1. In2Al2NSb3 (space group P3m1): DFT-PBEsol (remark: without LO-TO splitting) top optical phonon 505 cm⁻¹
2. InB2P2Sb (space group P3m1): MS0 energy of formation 0.21 eV per atom
3. In2Rh (space group Cmc21), -1.5% uniaxial strain along [001]: DFT-HSE06 calculated band gap 0.00 eV
4. Bi2P2Te4IBr3 (space group Cm): B3PW91 (remark: doubtful: it includes the strain energy of another functional's geometry) energy of mixing from BiPTe2I2 and BiPTe2Br2 in the Pm structure 3.012 meV/atom
5. PbGeSi6 (space group Cm): DFT (LDA) energy of formation 0.14 eV per atom
6. ordered BaAs1.25P1.75 (space group P1): DFT (LDA) hole mass (harmonic mean over directions) 0.885 m_e
7. Ti4Ag (space group I4/mmm): r²SCAN+SOC density of states within about 0.2 eV of the Fermi level 1.215 states/eV per atom
8. TaHf3CN3 (space group Pmmm): DFT-HSE06 bulk modulus 294 GPa
9. delafossite GaAgO2 (space group R-3m), +3% uniaxial strain along [1-100]: BLYP+D3(BJ) volume 12.7 Å³ per atom [measured: unstrained GaAgO2 (Pna21): volume = 13.59 Å³/atom (293 K, diffraction)]
10. Ag5Pt2 (space group C2/m): DFT-PBEsol elastic Debye temperature 244.5 K
11. AlRuZr4C2 (space group P-6m2): DFT-PBEsol bulk modulus 154 GPa
12. Si (space group Ia-3), -1.5% uniaxial strain along [001]: MACE-MPA-0 (machine-learned potential) volume 18.3 Å³ per atom [measured: unstrained Si (Ia-3): volume = 18.26 Å³/atom (diffraction)]
13. B2NP (space group Pmn21), -0.75% uniaxial strain along [010]: DFT-r2SCAN lowest optical phonon at the zone centre (negative if imaginary) 239.6 cm⁻¹, mean lattice thermal conductivity at 300 K 53.94 W/(m K), mean lattice thermal conductivity at 300 K with a single isotope of each element 56.71 W/(m K)
14. CdBeSeTe (space group Pmm2): PET-MAD-S 1.6 (machine-learned potential) (remark: without LO-TO splitting) top optical phonon 461 cm⁻¹
15. Al2InAs2Sb (space group Pm): DFT-r2SCAN mean electron mass 0.12 electron masses
16. CoSc2 (space group I4/mcm): PET-OMat-S (machine-learned potential) lowest optical phonon at the zone centre (negative if imaginary) 88.63 cm⁻¹
17. AlZnCuPd (space group P4mm): MS-PBEl density of states within about 0.2 eV of the Fermi level 0.280 states/eV per atom, mean Fermi velocity 9.937 10⁵ m/s
18. Ge5Si (space group I-4m2): DFT-r2SCAN lattice constant a 3.982 Å, lattice constant c 16.89 Å, density 4.854 g/cm³, mean distance to the nearest neighbour 2.431 Å
19. AlGaTe5 (space group I-4): r²SCAN+D4 static permittivity 20.5
20. AlIn5As2Sb4 (space group P3m1), +2% biaxial strain in the (0001) plane, other dimensions held: DFT-r2SCAN energy relative to the unstrained cell 8.835 meV/atom, mean in-plane stress, positive in tension 2.115 GPa
21. RbZnAlBr6 (space group P312): PET-OMAD-S (machine-learned potential) bulk modulus 17 GPa
22. Nb2Pt (space group P4/nmm): DFT-HSE06 density of states within about 0.2 eV of the Fermi level 0.631 states/eV per atom
23. Cd2Hg2SeS2Te (space group Pm), -1% uniaxial strain along [010]: Stillinger-Weber (force field) volume 27.6 Å³ per atom
24. CAsO3 (space group R-3m): r²SCAN+D3(BJ) energy of formation -0.94 eV per atom
25. Hg2Cs (space group Imma): DFT (LDA) volume 33.0 Å³ per atom
26. SrCuO2 (space group Cmcm), -3% biaxial strain in the (010) plane: DFT-HSE06 (remark: doubtful: a missing or small moment may come from starting with too little spin, or none) calculated band gap 0.00 eV [measured: unstrained SrCuO2 (Cmcm): band gap = 1.42 eV (single crystal, 300 K, polarized absorption)]
27. MgBeZn2Se4 (space group R3m): LAK hole mass (harmonic mean over directions) 0.460 m_e
28. YLa3O6 (space group Cm): DFT-r2SCAN calculated band gap 4.30 eV
29. Ga3InPAs3 (space group R3m), +3% uniaxial strain along [1-100]: DFT (LDA) calculated band gap 0.00 eV
30. InCuZnZr (space group F-43m): HSE03 (remark: without LO-TO splitting) top optical phonon 188 cm⁻¹
31. Al2RuTi (space group F-43m): vdW-DF-cx volume 14.4 Å³ per atom
32. Ru3Cu2Ag (space group P3m1): MGGAC net moment 0.34 μB per atom